Computed values

## Ba5Ir2 [#15]
r²SCAN results
V/N: 38 Å³ per atom

## Hg4CdTeSe4 [#119]
PBEsol results
V/N: 30 Å³ per atom

## ZrRh2Cu [#225], spin polarisation off
r2SCAN+rVV10 results
V/N: 15 Å³ per atom

## Hf6RuPb2 [#189]
r²SCAN results
V/N: 22 Å³ per atom

## Ba7Fe7F34 [#12]
r2SCAN+U results
V/N: 15 Å³ per atom

## PdSn3 [#64]
PBEsol results
V/N: 22 Å³ per atom
lab value: volume = 22.45 Å³/atom (diffraction)

## Sr20Au7SbO32 [I-42m]
r2SCANh results
V/N: 15 Å³ per atom

## Mg8ZrSn7As16 [#82]
HSEsol results
V/N: 27 Å³ per atom

## CaPdSi [#14]
revTPSS results
V/N: 19 Å³ per atom

## C15 LuIr2
r²SCAN results
V/N: 17 Å³ per atom
lab value: volume = 17.18 Å³/atom (diffraction)

## CuZn2GaTe4 [#82], spin polarisation off
r²SCAN results
V/N: 28 Å³ per atom

## CoCd3In8Sn4As16 [#119]
r2SCAN+rVV10 results
V/N: 28 Å³ per atom

## CaZn2P2 [P-3m1]
r²SCAN results
V/N: 19 Å³ per atom
lab value: volume = 19.31 Å³/atom (diffraction)

## MgZn4O5 [#156]
HSE06 results
V/N: 12 Å³ per atom

## Th2Tl [I4/mcm]
r²SCAN results
V/N: 31 Å³ per atom

## Sr5LaO6 [#12]
r²SCAN results
V/N: 17 Å³ per atom

## CuAl31Bi16Sb16 [#5]
r2SCAN+rVV10 results
V/N: 30 Å³ per atom

## Li4Ho3Sn4 [#71]
r²SCAN results
V/N: 22 Å³ per atom

## Er2CoAl4Ge2 [I4/mmm]
r²SCAN results
V/N: 18 Å³ per atom

## Ge2SiAs3 [C2/m]
r2SCAN+rVV10 results
V/N: 23 Å³ per atom

## BaIn2Se4 [Fddd]
r2SCAN+rVV10 results
V/N: 31 Å³ per atom

## Hg5TeS4 [P3m1]
r2SCAN+rVV10 results
V/N: 27 Å³ per atom

## BaPt5 [#191]
r2SCAN+rVV10 results
V/N: 19 Å³ per atom

## Hf8C2O [C2/m]
r²SCAN results
V/N: 17 Å³ per atom